Calculated properties

Compound; Symmetry; Functional; Atomic volume [Å^3/atom]; measured
tetragonal MoGaO4; I41/a; DFT (PBEsol); 9.6; -
HfAu4; Fmmm; DFT (r2SCAN); 18.2; -
vacancy-ordered double perovskite rubidium hexachlorozirconate; Fm-3m; DFT (r2SCAN); 29.4; volume 29.29 Å³/atom (diffraction)
tetragonal NpRh2Ge2; I4/mmm; MACE-MPA-0 (machine-learned potential); 17.8; -